DFT results

Compound & Symmetry & Theory & Unscreened plasma frequency [eV] & rms Fermi velocity ⟨v_F²⟩^(1/2) [×10⁵ m/s] & Product of resistivity and mean free path [×10⁻¹⁶ Ω m²] & ω$_p$,min [eV] & Largest intraband plasma frequency [eV] & ρλ product along the best axis [×10⁻¹⁶ Ω m²] & lab value \\
\hline
hexagonal scandium monotelluride & P$\bar{6}$m2, #187 & r²SCAN+rVV10 & 2.28 & 3.98 & 38.8 & 2.21 & 2.44 & 34.2 & - \\
tetragonal Ba$_2$In$_4$Ga$_3$Bi & P$\bar{4}$m2, #115 & r2SCAN & 4.23 & 8.12 & 24.5 & 1.36 & 5.10 & 17.3 & - \\
tetragonal Sc$_3$PtGa$_2$ & P4/mmm, #123 & r2SCAN & 3.71 & 5.27 & 19.8 & 3.10 & 3.98 & 17.6 & - \\
orthorhombic ScHfCu$_{10}$ & Pmmm, #47 & r2SCAN & 4.89 & 4.27 & 9.67 & 4.07 & 6.07 & 6.70 & - \\
orthorhombic ruthenium metal & Fmm2, #42 & r2SCAN & 7.85 & 6.61 & 5.55 & 5.39 & 9.03 & 4.08 & Ru (P63/mmc): product of resistivity and mean free path = 5.06 10⁻¹⁶ Ω m² (film, by Fuchs' model, Fuchs-Sondheimer fit of resistivity against thickness) \\
orthorhombic Fe$_5$NiPt$_6$ & Cmmm, #65 & r2SCAN & 5.49 & 5.87 & 13.2 & 5.35 & 5.62 & 11.7 & - \\
YZrCo8B2 & Cmmm & r2SCAN & 1.99 & 1.57 & 21.4 & 1.83 & 2.20 & 17.3 & - \\
tetragonal Co$_4$Ir & I4/m, #87 & r2SCAN & 6.03 & 4.85 & 7.52 & 5.93 & 6.22 & 6.68 & - \\